Formula; Symmetry; Case; Theory; Remark; Result; experiment
Sr₂(VO)₃(SeO₃)₅; Pnma; -; r2SCANh; -; V/N 14.5 Å³ per atom; volume 14.57 Å³/atom (293 K, diffraction)
demicheleite-(Cl) (bismuth sulfochloride); Pnma; -; r2SCAN+rVV10; -; ΔHf -0.83 eV atom⁻¹; formation enthalpy -207.5 kJ/mol (powder, 298 K, decomposition pressure measurements)
Cr₅B₃ (chromium boride); I4/mcm; -; HSEsol; -; ΔHf 0.03 eV atom⁻¹; formation enthalpy -248.9 kJ/mol (tetragonal, 298 K)
rutile NiF2; P42/mnm; -; r2SCAN; -; bulk elastic modulus 127 GPa; bulk modulus 119 GPa
phenacite-type lithium tungstate; -; -; B3LYP; -; calculated E_gap 7.06 eV; optical gap 4.1 eV (direct allowed Tauc fit, UV-Vis Kubelka-Munk Tauc plot)
fluorite europium(II) fluoride; -; -; PBE; -; ΔHf -3.76 eV atom⁻¹; formation enthalpy -1188 kJ/mol (298 K, Knudsen effusion with gas dissociation energy)
antifluorite sodium telluride; -; -; HSE06, corrected for spin-orbit coupling; -; ΔHf -1.05 eV atom⁻¹; formation enthalpy -351.3 kJ/mol (298 K)
LBO (LiB3O5); Pna21; on the r2SCAN structure; B3LYP; -; calculated minimum vertical gap between the valence and conduction bands 8.68 eV; band gap 7.75 eV (298 K, direct)
Ba₂ZnV₂O₈ (barium zinc vanadium oxide); P2₁/c; -; HSE06; -; calculated E_gap 5.25 eV; -
cubic KTO; -; -; optB88-vdW; -; ΔHf -2.97 eV atom⁻¹; formation enthalpy -1408 kJ/mol (perovskite, powder, calorimetry)
titanium trisulfide; P2₁/m; -; r2SCAN+D4; the highest of several in any direction; LO phonon frequency at Γ 573 cm-1; -
gallium tribromide; P2₁/c; -; PBEsol; -; calculated E_gap 3.22 eV; -
NiAs-type PtPb; -; -; r2SCAN; -; cohesive energy E_coh 4.56 eV atom⁻¹; -
wittichenite (BiCu₃S₃); -; -; r2SCAN+D3; the highest of several in any direction; LO phonon frequency at Γ 358 cm-1; -
GaNb4S8; F-43m; -; OFR2; -; V/N 19.1 Å³ per atom; volume 19.14 Å³/atom (293 K, diffraction)
cotunnite-type lead(II) bromide; Pnma; -; B3LYP; -; calculated minimum vertical gap between the valence and conduction bands 4.40 eV; optical gap 3.93 eV (8 K, two-photon excitation spectroscopy)
CeRu₂Si₂ (cerium ruthenium silicide); I4/mmm; -; HSE06; in its own antiferromagnetic order; total magnetic moment per atom 0.00 Bohr magnetons per atom; -
orthorhombic iron diselenide; -; -; vdW-DF3-opt2; -; spin magnetic moment of Fe 0.00 μB; -
Heusler Co₂FeGe; Fm-3m; -; r2SCAN+rVV10; -; "spin magnetic moment of Co 1.54 μB; spin magnetic moment of Fe 3.11 μB"; ordered moment 2.56 μB (for Fe, 5 K, powder neutron diffraction)
L21 Cu₂MnIn; -; -; vdW-DF2; -; spin magnetic moment of Mn 3.71 μB; -
A15 Cr₃Ir; -; -; HSE06+D3; -; ΔHf 0.12 eV atom⁻¹; -
cubic magnesium silicide; -; -; HSEsol; without LO-TO splitting; highest phonon wavenumber at q = 0 (without LO–TO splitting) 286 cm-1; highest zone-centre phonon 267 cm⁻¹ (at 300 K)
antifluorite magnesium germanide; -; -; revPBE+D3; -; bulk elastic modulus 57 GPa; bulk modulus 54.6 GPa (Voigt average from measured stiffnesses)
Ba₂YInTe₅ (barium yttrium indium telluride); Cmc2₁; -; r2SCAN+rVV10; -; calculated minimum vertical gap between the valence and conduction bands 1.06 eV; band gap 1.36 eV (powder, diffuse reflectance)